DFT results

MnFeAl (I4mm), double counting: fixed, kelvin: 600
functional: r2SCAN+DMFT at 600 K with a fixed double counting, paramagnetic
paramagnet's gap by DMFT: 0.0 eV
largest instantaneous local moment along one axis by DMFT: 2.97 μB

FeNiSi (No. 62), double counting: fixed, bands: r2scan, kelvin: 600
functional: r2SCAN+DMFT at 600 K with a fixed double counting, paramagnetic
paramagnet's gap by DMFT: 0.0 eV
paramagnet's largest lasting local moment along one axis by DMFT: 0.40 μB
largest instantaneous local moment along one axis by DMFT: 1.68 μB

MnPdGa4 (No. 139), double counting: fixed, bands: pbesol, kelvin: 600
functional: PBEsol+DMFT at 600 K with a fixed double counting, paramagnetic
paramagnet's gap by DMFT: 0.0 eV
mass enhancement by DMFT: 1.50
electronic heat capacity coefficient γ by DMFT, per formula unit: 8.8 mJ/(mol K²)
paramagnet's largest lasting local moment along one axis by DMFT: 0.68 μB
largest instantaneous local moment along one axis by DMFT: 2.17 μB

Fe2AlB2 MAB phase, u: 6.5, double counting: fixed, bands: r2scan, kelvin: 600
functional: r2SCAN+DMFT at 600 K with U = 6.5 eV and a fixed double counting, paramagnetic
paramagnet's gap by DMFT: 0.0 eV
paramagnet's largest lasting local moment along one axis by DMFT: 0.60 μB
largest instantaneous local moment along one axis by DMFT: 1.73 μB
measured: Fe2AlB2 (Cmmm): band gap = 0 eV (metallic, no gap)

Lu2Co3Ru (No. 194), double counting: fixed, kelvin: 600
functional: PBEsol+DMFT at 600 K with a fixed double counting, paramagnetic
paramagnet's gap by DMFT: 0.0 eV
mass enhancement by DMFT: 1.60
electronic heat capacity coefficient γ by DMFT, per formula unit: 26.5 mJ/(mol K²)
paramagnet's largest lasting local moment along one axis by DMFT: 0.40 μB
largest instantaneous local moment along one axis by DMFT: 1.53 μB

CaYMnC2 (Pnma), double counting: fixed, bands: pbesol, kelvin: 600
functional: PBEsol+DMFT at 600 K with a fixed double counting, paramagnetic
paramagnet's gap by DMFT: 0.0 eV
mass enhancement by DMFT: 1.58
electronic heat capacity coefficient γ by DMFT, per formula unit: 18.6 mJ/(mol K²)
paramagnet's largest lasting local moment along one axis by DMFT: 0.60 μB
largest instantaneous local moment along one axis by DMFT: 1.89 μB

NbFeSi (No. 62), double counting: fixed, kelvin: 600
functional: r2SCAN+DMFT at 600 K with a fixed double counting, paramagnetic
paramagnet's gap by DMFT: 0.0 eV

V3CoNi2Si3 (No. 38), double counting: fixed, bands: pbesol, kelvin: 600
functional: PBEsol+DMFT at 600 K with a fixed double counting, paramagnetic
paramagnet's gap by DMFT: 0.0 eV
mass enhancement by DMFT: 1.77
electronic heat capacity coefficient γ by DMFT, per formula unit: 46.1 mJ/(mol K²)
paramagnet's largest lasting local moment along one axis by DMFT: 0.82 μB
largest instantaneous local moment along one axis by DMFT: 2.03 μB

Ni4RhIn (No. 156), double counting: fixed, bands: r2scan, kelvin: 600
functional: r2SCAN+DMFT at 600 K with a fixed double counting, paramagnetic
paramagnet's gap by DMFT: 0.0 eV
paramagnet's largest lasting local moment along one axis by DMFT: 0.23 μB
largest instantaneous local moment along one axis by DMFT: 1.17 μB

TaMoCo4Zn2 (No. 123), double counting: fixed, bands: pbesol, kelvin: 600
functional: PBEsol+DMFT at 600 K with a fixed double counting, paramagnetic
paramagnet's gap by DMFT: 0.0 eV
mass enhancement by DMFT: 1.77
electronic heat capacity coefficient γ by DMFT, per formula unit: 44.4 mJ/(mol K²)
paramagnet's largest lasting local moment along one axis by DMFT: 0.46 μB
largest instantaneous local moment along one axis by DMFT: 1.75 μB

Fe3Co2Al8 (No. 217), double counting: fixed, bands: pbesol, kelvin: 600
functional: PBEsol+DMFT at 600 K with a fixed double counting, paramagnetic
paramagnet's gap by DMFT: 0.0 eV
mass enhancement by DMFT: 2.39
electronic heat capacity coefficient γ by DMFT, per formula unit: 106.6 mJ/(mol K²)
paramagnet's largest lasting local moment along one axis by DMFT: 1.19 μB
largest instantaneous local moment along one axis by DMFT: 2.00 μB

Co5AlSi2 (P4/mmm), double counting: fixed, bands: pbesol, kelvin: 600
functional: PBEsol+DMFT at 600 K with a fixed double counting, paramagnetic
paramagnet's gap by DMFT: 0.0 eV
paramagnet's largest lasting local moment along one axis by DMFT: 1.50 μB
largest instantaneous local moment along one axis by DMFT: 1.79 μB

Mn2NbAl (No. 225), double counting: fixed, bands: r2scan, kelvin: 600
functional: r2SCAN+DMFT at 600 K with a fixed double counting, paramagnetic
paramagnet's gap by DMFT: 0.0 eV
paramagnet's largest lasting local moment along one axis by DMFT: 1.19 μB
largest instantaneous local moment along one axis by DMFT: 2.26 μB

Ti2FePd (No. 225), double counting: fixed, bands: r2scan, kelvin: 600
functional: r2SCAN+DMFT at 600 K with a fixed double counting, paramagnetic
paramagnet's gap by DMFT: 0.0 eV
mass enhancement by DMFT: 1.20
electronic heat capacity coefficient γ by DMFT, per formula unit: 11.7 mJ/(mol K²)
paramagnet's largest lasting local moment along one axis by DMFT: 0.21 μB
largest instantaneous local moment along one axis by DMFT: 1.73 μB

Mo4Fe4GeSi3 (No. 31), double counting: fixed, bands: r2scan, kelvin: 600
functional: r2SCAN+DMFT at 600 K with a fixed double counting, paramagnetic
paramagnet's gap by DMFT: 0.0 eV
paramagnet's largest lasting local moment along one axis by DMFT: 0.87 μB
largest instantaneous local moment along one axis by DMFT: 1.91 μB

K4InTi4SbTe8 (P3m1), double counting: fixed, kelvin: 600
functional: PBEsol+DMFT at 600 K with a fixed double counting, paramagnetic
paramagnet's gap by DMFT: 0.0 eV
mass enhancement by DMFT: 1.82
electronic heat capacity coefficient γ by DMFT, per formula unit: 106.5 mJ/(mol K²)
paramagnet's largest lasting local moment along one axis by DMFT: 0.79 μB
largest instantaneous local moment along one axis by DMFT: 1.69 μB